{"formula": "ordered Sn₀.₅Ge₀.₅O₂", "sg": "Pmn2₁, #31", "case": "(100) slab, d_slab = 6.2 Å", "xc": "rigid-ion Morse (force field)", "specific surface energy [J/m²]": 2.0}
{"formula": "graphite (C)", "sg": "P6₃/mmc, #194", "case": "two-dimensional (2D) nanosheet, 2-layer-thick film", "xc": "rev-vdW-DF2", "average nearest-neighbor distance [Å]": 1.423, "distance between the outermost atomic planes [Å]": 3.345, "average interlayer spacing [Å]": 3.344}
{"formula": "chalcopyrite AgInS2", "sg": "I-42d", "case": "(110) surface, 8.2 Å film", "xc": "PBEsol+D3", "computed bandgap energy [eV]": 1.4, "experiment": "bulk AgInS2 (chalcopyrite, I-42d): band gap 1.9 eV"}
{"formula": "ordered Zr₀.₅Ti₀.₅N", "sg": "R-3m, #166", "case": "neutral Ti antisite on the Zr site (Ti_{Zr}), 32-atom cell, chemical potentials of the pure elements", "xc": "PBEsol", "remark": "doubtful: it includes the strain energy of another functional's geometry", "ΔEf [eV]": 0.3}
{"formula": "MnP-type NiSi", "case": "(100) slab, d_slab = 5.1 Å", "xc": "PBEsol", "vacuum work function [eV]": 4.9, "experiment": "NiSi (Pnma): work function 4.82 eV"}
{"formula": "ordered Zr₀.₅Ti₀.₅Si₂", "sg": "F222, #22", "case": "(110) slab, d_slab = 8.5 Å", "xc": "WC", "density of states within about 0.2 eV of the Fermi energy [states/eV per atom]": 0.603}
{"formula": "Hf2ZrSe6", "sg": "P-3m1", "case": "neutral Zr vacancy, 36-atom cell, from the pure elements", "xc": "PBE+D3(BJ)", "ΔEf [eV]": 7.1}
{"formula": "AlNO4", "sg": "I-4", "xc": "PBE0@PBE", "computed bandgap energy [eV]": 8.6}
{"formula": "CoCu", "sg": "R-3m", "case": "Al substituting for Co, 25% Al", "xc": "PBEsol", "density of states within about 0.4 eV of the Fermi energy [states/eV per atom]": 0.836, "degree of spin polarisation around EF [%]": -62.10, "net spin magnetic moment per cell [μB]": 3.712, "maximum local spin moment [μB]": 1.250}
{"formula": "LaErO₃", "sg": "P3m1, #156", "xc": "PBE", "maximum local spin moment [μB]": 2.868, "experiment": "LaErO3 (Pnma): ordered moment 6.78 μB (for Er, 1.5 K, neutron powder diffraction)"}
{"formula": "rutile-type SiO₂", "case": "(110) slab, d_slab = 11.8 Å", "xc": "LDA", "ionization potential (IP) [eV]": 8.3, "experiment": "SiO2 (amorphous): ionisation energy 9.4 eV"}
{"formula": "ordered Hf₀.₅Zr₀.₅", "case": "(11-20) thin film, film thickness ~8 Å", "xc": "LDA", "remark": "doubtful", "density of states within about 0.2 eV of the Fermi energy [states/eV per atom]": 0.973}
{"formula": "tetragonal BaTiO3", "sg": "P4mm", "case": "neutral Ti-on-Ba antisite, 40-atom cell, from the pure elements", "xc": "PET-OMat-S (machine-learned potential)", "ΔEf [eV]": 2.1}
{"formula": "ordered In₀.₅Ga₀.₂₅Al₀.₂₅As", "sg": "Cm, #8", "xc": "PBE", "computed min. direct gap [eV]": 0.279}
{"formula": "ordered Ge₁.₅Si₁.₅N₄", "sg": "P-6, #174", "case": "neutral Ge antisite on the Si site (Ge_{Si}), 28-atom cell, chemical potentials of the pure elements", "xc": "LDA", "remark": "doubtful: it includes the strain energy of another functional's geometry", "ΔEf [eV]": 2.5}
{"formula": "InGa3As4", "sg": "Cm", "case": "(010) surface, 10.4 Å film", "xc": "PET-MAD-S 1.6 (machine-learned potential)", "specific surface energy [J/m²]": 0.5}